{"compound": "trigonal NbMo3N4", "space_group": "P-3m1, trigonal", "method": "r2SCAN meta-GGA", "remark": "doubtful: it includes the strain energy of another functional's geometry", "formation energy [eV/atom]": -0.64}
{"compound": "trigonal In2GaPSb2", "space_group": "P3m1, trigonal", "method": "PBEsol+D3(BJ)", "formation energy [eV/atom]": -0.03}
{"compound": "orthorhombic MnCoN", "space_group": "Pnma, orthorhombic", "method": "PET-OMat-S (machine-learned potential)", "formation energy [eV/atom]": 0.00}
{"compound": "Cd2SeTe", "space_group": "P-4m2", "method": "PBEsol+D3", "remark": "doubtful: it includes the strain energy of another functional's geometry", "formation energy [eV/atom]": -0.41}
{"compound": "MnRuCo2Ge2", "space_group": "P-3m1", "method": "PET-OMat-S (machine-learned potential)", "formation energy [eV/atom]": -0.22}
{"compound": "Ga5SbAs6", "space_group": "P3m1", "method": "PET-OMat-S (machine-learned potential)", "formation energy [eV/atom]": -0.19}
{"compound": "tetragonal La3Ti2N3O4", "space_group": "I-4m2, tetragonal", "method": "SevenNet-l3i5 (machine-learned potential)", "formation energy [eV/atom]": -2.53}
{"compound": "Al3NPSb", "space_group": "P3m1", "method": "revPBE+D3(BJ)", "formation energy [eV/atom]": -0.25}
{"compound": "orthorhombic InPN2", "space_group": "Pmmn, orthorhombic", "method": "PET-OMat-S (machine-learned potential)", "remark": "doubtful: it includes the strain energy of another functional's geometry", "formation energy [eV/atom]": 0.28}
{"compound": "tetragonal LuBiAl2O6", "space_group": "P4/mmm, tetragonal", "method": "DFT (PBEsol)", "formation energy [eV/atom]": -2.68}
{"compound": "Sc2In3Al3N8", "space_group": "Cmm2", "method": "PET-OMAD-S (machine-learned potential)", "formation energy [eV/atom]": -0.93}
{"compound": "In6AlGaP8", "space_group": "Amm2", "method": "DFT (PBE)", "formation energy [eV/atom]": -0.01}
{"compound": "trigonal Zn2PCl", "space_group": "P3m1, trigonal", "method": "DFT (PBEsol)", "formation energy [eV/atom]": -0.42}
{"compound": "RuGa2", "space_group": "Fddd", "method": "rev-vdW-DF2", "remark": "doubtful: it includes the strain energy of another functional's geometry", "formation energy [eV/atom]": -0.37, "experiment": "formation enthalpy -123 kJ/mol (powder, high-temperature direct synthesis calorimetry)"}
{"compound": "orthorhombic AlBNAs", "space_group": "Pmm2, orthorhombic", "method": "DFT (PBEsol)", "formation energy [eV/atom]": -0.30}
{"compound": "tetragonal Sr2GaSbO6", "space_group": "P4/mmm, tetragonal", "method": "DFT (PBE)", "formation energy [eV/atom]": -2.13}